DFT results

Calculations on Sc₃Pt₂Ga [Immm] with r²SCAN yield a V/N of 18.7 Å3/atom.
With r²SCAN, we obtain for MoAg3 [Pmmm] a V/N of 16.8 Å3/atom.
Calculations on Ag₂ZnTiTe₄ [I-4] with HSE yield a V/N of 31.1 Å3/atom.
Calculations on Hf₂Ge [I4/mcm] (+4.5% uniaxial strain along [100]) with HSE yield a V/N of 19.8 Å3/atom.
With HSE06+D3, we obtain for SnCl₃Br [Pmn2₁] a V/N of 36.8 Å3/atom.
With GFN1-xTB (tight binding), we obtain for Ga₃Al₂As₅ [Imm2] a V/N of 23.1 Å3/atom.
Calculations on arsenopyrite-type IrN₂ (-2.4% biaxial strain in the (010) plane) with GGA-PBEsol yield a V/N of 8.7 Å3/atom.
Calculations on LiAgS [Cmme] with MACE-MPA-0 (machine-learned potential) yield a V/N of 19.8 Å3/atom.
Calculations on SnSiO₄ [C222₁] with PET-OMAD-S (machine-learned potential) yield a V/N of 16.1 Å3/atom.
With HSE, we obtain for Sc₂ZrN₃ [Immm] (-1.5% uniaxial strain along [010]) a V/N of 11.4 Å3/atom.
With GGA-PBEsol, we obtain for lithium niobite (LiNbO₂) (+2% uniaxial strain along [11-20]) a V/N of 9.5 Å3/atom. Measurements on unstrained LiNbO2 (P63/mmc) find a volume of 9.66 Å³/atom (diffraction).
Calculations on BiSc₂AlN₄ [Pmmm] with SevenNet-0 (machine-learned potential) yield a V/N of 12.0 Å3/atom.
With SCAN+rVV10, we obtain for MgZnSe₂ [R-3m] (-1.2% biaxial strain in the (10-10) plane) a V/N of 19.1 Å3/atom.
With HISS, we obtain for Ta4Mo [R-3m] (+0.75% uniaxial strain along [11-20]) a V/N of 17.5 Å3/atom.
With r²SCAN, we obtain for Tl₃In₂Cl₂Br₃ [Cm] a V/N of 35.3 Å3/atom.
Calculations on SrCaI₄ [Cmmm] with GGA-PBEsol yield a V/N of 44.1 Å3/atom.
With HSE, we obtain for SrGeN₂ [I-42d] a V/N of 14.3 Å3/atom.
Calculations on YbMn₂Sb₂ [P-3m1] with vdW-DF2 yield a V/N of 27.5 Å3/atom. Experimentally, it has a volume of 26.35 Å³/atom (diffraction).
Calculations on Si₅GeSn₄ [I-4m2] (at 8 GPa) with PBEsol0+SOC yield a V/N of 23.1 Å3/atom.
With MS2, we obtain for SrTa₂O₆ [P-31m] a V/N of 14.5 Å3/atom. In experiments on SrTa2O6 (Pnma), the volume is 13.12 Å³/atom (diffraction).
Calculations on LiSrSb [P4/nmm] with r²SCAN yield a V/N of 27.9 Å3/atom. When LiSrSb (Pnma) is measured, the volume is 27.29 Å³/atom (diffraction).
With GGA-PBEsol, we obtain for Nb₂CrMn [Fm-3m] (-2% uniaxial strain along [001]) a V/N of 14.0 Å3/atom.
With r²SCAN, we obtain for In₂B₂PSb₃ [R3m] a V/N of 23.8 Å3/atom.
With HSE, we obtain for Cs4BiSb3N4 [Cm] (remark: doubtful: it relaxed to a cell whose proportions differ from the given one's by over 8%) a V/N of 41.6 Å3/atom.
Calculations on SrLaAgSe₃ [Cmcm] with GGA-PBEsol yield a V/N of 26.5 Å3/atom.
With r²SCAN, we obtain for Li₂BaZrO₄ [I-42m] a V/N of 14.1 Å3/atom.
Calculations on KTlAgTaSe4 [I222] with TM yield a V/N of 26.4 Å3/atom.
With PET-OMat-S (machine-learned potential), we obtain for TiIrCoGe [I-4m2] a V/N of 13.6 Å3/atom.
Calculations on MgBi₄O₈ [P-1] (-2% biaxial strain in the (001) plane) with r²SCAN yield a V/N of 14.8 Å3/atom.
Calculations on CaSnC₄N₄S₄ [C2] with r²SCAN yield a V/N of 18.1 Å3/atom.
With GGA-PBEsol, we obtain for beta-MgAgSb a V/N of 21.7 Å3/atom. As measured, MgAgSb (I-4c2) has a volume of 22.27 Å³/atom (diffraction).
With SG4, we obtain for MgMoPd6 [P4/mmm] a V/N of 14.7 Å3/atom.